GeSiO₄ in Cmmm, No. 65, neutral O vacancy (next to 2 Ge and 1 Si), 24-atom supercell, referenced to the pure elements by MACE-MPA-0 (machine-learned potential) -> energy of formation 5.09 eV
ScTaH2 in Pmmm, under -0.75% of biaxial strain in the (001) plane ({001} on the underlying tetragonal axes) by DFT-PBEsol -> near-Fermi-level density of states (DOS, window half-width ≈ 0.4 eV) 0.389 states/eV per atom
InSbSTe₂ in R3m, No. 160 by PBE+D3(BJ) (remark: doubtful: the cell is unstable against strain in DFT) -> elastic stiffness constant C11 67.74 GPa, elastic stiffness constant C12 44.13 GPa, elastic stiffness constant C13 26.55 GPa, elastic stiffness constant C33 38.02 GPa, elastic stiffness constant C44 -1.08 GPa
ZrHfSe₄ in R-3m, No. 166, (11-20)-oriented surface, film thickness 5.0 Å by DFT-PBE -> near-Fermi-level density of states (DOS, window half-width ≈ 0.2 eV) 0.147 states/eV per atom
SnGe₃S₄ in Pm, No. 6, neutral S vacancy (site 2 of 4), periodic cell with 32 atoms by DFT (LDA) -> computed width of the largest electronic gap close to E_F 0.311 eV, computed E_LUMO − E_HOMO 0.311 eV [expt.: Ge0.75Sn0.25S (Pnma): band gap = 1.4 eV (nanostructure, diffuse reflectance)]
Ga₃InTeSe₃ in P3m1, No. 156, P dopant on a Se site (site 2 of 3), 1 of 12 replaced by MACE-MPA-0+D3(BJ) (machine-learned potential) -> energy of substitution 1.36 eV
orthorhombic GeS in Pnma, sheet, 2 layers by HSE06@PBE -> CBM depth below vacuum 3.21 eV [expt.: GeS (Pnma): electron affinity = 4.11 eV (photoemission ionisation energy minus band gap)]
SD-Li₂PNO₂, Si dopant on a P site, 1 of 6 replaced by DFT-PBE -> net spin magnetic moment per cell 1 μB, max. atomic spin moment m_s 0.388 μB